r2SCAN+rVV10 gives ZrSnTe4 (space group #36) a lattice contribution to the thermal conductivity along a at 300 K (Boltzmann transport, r2SCAN functional) of 5.97 W/m-K, a lattice thermal conductivity along the b axis at 300 K (BTE, r2SCAN) of 0.83 W/m-K, a MFP below which phonons contribute 50% of κ_lat at 300 K (r²SCAN, BTE) of 45.7 nm, a proportion of heat-carrying phonon scattering due to four-phonon interactions in an r2SCAN BTE calculation at 300 K of 5.0 % and a lattice thermal conductivity along the most conductive direction at 300 K (dispersion-corrected r2SCAN) of 6.0 W/m-K.
r2SCAN predicts that Y2TiN3 (space group #164) has an atomic volume of 12.7 A^3/atom.
derived from AMSET without the carriers' screening of phonons (r2SCAN's bands fitted to HSE06's, with spin-orbit coupling), and from the phonons' Boltzmann equation (r2SCAN) gives cuprous sulfide (space group #96) a maximum n-type thermoelectric figure of merit at 300 K using the computed κL of 0.2003.
BSE on r2SCAN gives Rb2PdF6 (space group #225) a F K-edge linear dichroism of 0.00 Mb and an E_CBM − E_peak for the first F K-edge XANES peak (BSE) of 4.7 eV.
r2SCAN predicts that the (211) surface of BaSr3Ti4O12 (space group I4mm) (remark: may be polar) has a surface energy per unit area of 2.23 J m⁻².
PBEsol predicts that Ti3NbIn2C2 (space group #156) has a density of 6.87 g/cm³, an E_compound − E_competing phases of -1 meV per atom and a density of states at the Fermi level of 0.31 per eV per atom.
r2SCAN+rVV10 predicts that Hg2ZnS3 (space group #44) has a formation energy of -0.45 eV atom⁻¹.
PBEsol predicts that the (001) surface of C54 TiSi2 (space group Fddd) has a work function Φ of 3.74 eV. As measured, TiSi2 (Fddd) has a work function of 3.95 eV.
Boltzmann equation in r2SCAN predicts that corundum-type Mg4Nb2O9 has a r2SCAN BTE coherent share of κ_lat at 300 K of 8.29 %, a highest-to-lowest directional ratio of lattice thermal conductivity κl at 300 K obtained by solving the BTE with r2SCAN force constants of 1.05, a 300 K lattice thermal conductivity (LTC) in the lowest-κ direction from r2SCAN Boltzmann transport calculations of 7.41 W/m-K, an average phonon linewidth-to-frequency ratio at 300 K from the Boltzmann transport equation with r2SCAN of 1.77 % and a r2SCAN direction-averaged lattice thermal conductivity κL at 300 K of 7.53 W/m-K.
r2SCAN predicts that Sc2V3O8 (space group #12) has a formation energy of -3.12 eV atom⁻¹.
r2SCAN0 predicts that double perovskite barium zinc tungstate (remark: without LO-TO splitting) has a highest-frequency Γ mode without LO–TO splitting of 856 cm⁻¹. Experiment gives Ba2ZnWO6 (Fm-3m) a highest zone-centre phonon of 822 cm⁻¹ (powder, Raman).
r2SCAN gives a (105)-oriented surface of Mg4Ag3 (space group #139) a surface energy per unit area of 0.99 J m⁻².
r2SCAN gives a (11-20)-oriented surface of Ag3Al (space group #194) a work function Φ of 4.43 eV.
Meep, on r2SCAN gives Sc3TaN4 (space group #13) a wire grid polarizer contrast ratio at 365 nm of 6.7 dB and an optical transmission through the wire-grid polarizer (WGP) at 365 nm of 77 %.
r2SCAN+rVV10 predicts that Ba3Si2As4 (space group C2/c) has a calculated energy band gap of 1.00 eV.
r2SCAN+U predicts that K2MnV4O12 (space group #14) has a formation energy of -2.40 eV atom⁻¹.